Calculated properties

WNiAl2 (space group Fm-3m) was studied in DFT-LDA, where its V/N equals 13.1 Å3/atom.

TaVO5 (space group I4mm) was studied in rev-vdW-DF2, where its V/N equals 17.0 Å3/atom. Experiment gives TaVO5 (Pnma) a volume of 16.19 Å³/atom (diffraction).

Within AM05, Ge2Si (space group C2/m) is found to have a V/N of 22.0 Å3/atom.

Hg2PF (space group R3m) (at 6 GPa) was studied in DFT (PBE), where its V/N equals 18.5 Å3/atom.

Within PET-OMat-S (machine-learned potential), Ba3RhMn2O9 (space group R3m) is found to have a V/N of 13.9 Å3/atom.

Ga3Al2Sb5 (space group R3m) was studied in PBE+rVV10L, where its V/N equals 29.7 Å3/atom.

wurtzite InAs was studied in PBE+D3(BJ), where its V/N equals 28.8 Å3/atom. Experimentally, InAs (F-43m) has a volume of 27.79 Å³/atom (diffraction).

Within DFT (PBEsol), Zr2HfO6 (space group I4/mmm) is found to have a V/N of 10.8 Å3/atom.